HSEsol gives Pr2ZnO4 in P4_2/ncm (remark: 4f levels left out) a calculated least direct gap of 2.79 eV and a calculated band gap with spin-orbit coupling of 2.78 eV. r2SCAN+U predicts that K3NaNi4Si4O14 in P312 has a largest atomic moment of 1.73 μB, a magnetisation of 0.00 T and a lead of parallel spins over the best other order of -3 meV per magnetic atom. As measured, Lu2Te3 (Fddd) has a density of 7.8 g/cm³. r2SCANh gives Lu2Te3 in R-3m a calculated least direct gap of 2.68 eV, a calculated band gap with spin-orbit coupling of 1.56 eV, a density of 7.11 g/cm³ and an energy above competing phases of 73 meV/atom. r²SCAN predicts that LiCa6Cu22 in Fm-3m has a volume of 15.8 Å³/atom. the study of doping limits (r2SCAN, against HSE06's band edges) gives CaIn2Se4 in Cccm a n-type doping limit below the conduction-band bottom of 0.53 eV and a p-type doping limit above the valence-band top of 0.35 eV. r²SCAN predicts that a (100)-oriented Sr32Ge8N31H surface in P1 (remark: may be polar) has a surface energy of 0.84 J/m2. DD-r2SCANH predicts that Li4Mg3O5 in R-3m has a calculated band gap of 8.65 eV. HSE gives Ba7Cu8AuSi16O48 in P1 a calculated least direct gap of 2.85 eV and a density of 4.29 g/cm³. r2SCAN+rVV10 predicts that spinel Cd2SiO4 has an electrons' distance to the next band at their edge of 2.02 eV, a holes' least distance to the next band, among the states near their edge of 0.00 eV, a hole mass in the lightest direction of 1.63 mₑ, a hole mass in the heaviest direction of 1.63 mₑ, a distance from the holes' edge to the other spin's of 0.00 eV and a holes' distance to the next band at their edge of 0.00 eV. r²SCAN predicts that TaFeRu2 in Fm-3m has a density of 12.54 g/cm³, an energy above competing phases of -45 meV/atom, a cohesive energy of 6.62 eV/atom and a states at Fermi level of 0.24 per eV per atom. r2SCAN+U gives a (100)-oriented Ni8Cr2O11 surface in P-1 a surface energy of 1.81 J/m2. a hybrid's calculation of manganese's light (HSE06 ΔSCF on r2SCAN+U's structure, scaled to measurement) predicts that SrMgHf2O6 in P4_2/nmc has an energy of Mn²⁺'s emission of 2.4 eV. r²SCAN predicts that LiRuO3 in C2/m has a net moment of 0.00 μB/atom. HSE06, with the vacuum from r2SCAN+rVV10 predicts that the (100) surface of WMoS4 in Pc has an ionisation energy by HSE06 of 5.56 eV and an electron affinity by HSE06 of 4.08 eV. HSE predicts that Sr3Sc2Si3O12 in Ia-3d has a calculated least direct gap of 5.51 eV. HSE gives SrIr8O20 in P-42_1m a calculated band gap of 0.08 eV. DD-r2SCANH with spin-orbit coupling predicts that Se3O4 in P3121 has a calculated band gap of 2.92 eV. r2SCAN+U predicts that TiWO5 in Pnma has a bulk modulus of 95 GPa. r2SCAN+rVV10 gives Hg9Cd9Zn2Te4S16 in P2 an energy of formation of -0.51 eV/atom. r²SCAN gives Co4Ge in I4/m a volume of 11.3 Å³/atom. the study of adsorption in HSE06+D4 (starting from r2SCAN+rVV10's structures) predicts that a (010)-oriented Be2SnGeP4 surface in P222_1 (slab: large) has an adsorption energy of CO by HSE06+D4 of -0.73 eV. r2SCAN+rVV10 predicts that Ag3(BF4)Te in P2_13 has an energy of formation of -1.72 eV/atom. HSE predicts that CsLiO in Cmce has a net moment of 0.00 μB/atom. As measured, AgGaO2 (delafossite, R-3m) has a bulk modulus of 172 GPa (powder, high-pressure X-ray diffraction). r²SCAN predicts that β-AgGaO2 has a bulk modulus of 113 GPa.